Computed values

We ran PET-MAD-S 1.6 (machine-learned potential) on TaW₃Si₈ [C2/m] (+1% [100] uniaxial strain) and found that its average volume per atom is 13.7 A^3/atom.

When wurtzite BP [P63mc] (+2% biaxial strain in the (0001) plane, other dimensions held) is calculated with PET-OMat-S+D3(BJ) (machine-learned potential), the energy difference ΔE with respect to the unstrained lattice is 12.74 meV atom⁻¹ and the average in-plane stress (tensile positive) is 8.589 GPa.

When TaNbO5 [Pmc21] (+0.75% uniaxial strain along [010]) is calculated with PBE, the energy difference ΔE with respect to the unstrained lattice is -0.007 meV atom⁻¹ and the uniaxial stress (+ tensile, − compressive) is 0.189 GPa.

In experiments on unstrained AuBr (I41/amd), a = 6.94, c = 9.252 Å (diffraction). In experiments on unstrained AuBr (phase not stated), the density is 7.9 g/cm³. When I-AuBr (biaxially strained by +3% in the (001) plane) is calculated with PBE+D3(BJ), the lattice parameter along the a axis is 7.231 Å, the theoretical density is 7.860 g/cm³ and the strain perpendicular to the (001) plane is -2.084 %.

When WC-type NbN [P6̄m2] is calculated with vdW-DF-cx, the DOS near EF (about ±0.2 eV) is 0.112 states/eV per atom.

We ran PBE0@PBE on SnSi7Ge8 [P-4m2] (at 4 GPa) and found that its calculated Eg (direct) is 1.338 eV.

We ran HSE06@PBE on AlTaO₄ [P2/c] and found that its calculated Eg is 5.57 eV.

We ran LDA on MoSb [P6₃/mmc] (fixed CrSb cell) and found that its DOS near EF (about ±0.2 eV) is 1.000 states/eV per atom, its average band velocity magnitude at EF is 3.436 10⁵ m/s and its largest on-site spin moment is 0.000 Bohr magnetons.

When ScInN2 [P4/mmm] is calculated with HSEsol, the calculated Eg is 1.62 eV.

When VTaSe₄ [P6̄m2] (biaxially strained by +1.6% in the (0001) plane) is calculated with PBEsol, the magnetization M is 0.15 μB per atom.

When Si3N4 (amorphous) is measured, the electron mass is 0.5 m_e (film, approximate value). We ran GFN1-xTB (tight binding) on alpha-Si₃N₄ and found that its electron effective mass is 0.84 m0.

In the lab, unstrained ZnAl2O4 (gahnite, Fd-3m) shows a bulk modulus of 208.5 GPa (adiabatic, Brillouin scattering). When ZnAl₂O₄ [Fd3̄m] (fixed ZnGa₂O₄ cell) is calculated with PBEsol, the incompressibility is 134 GPa.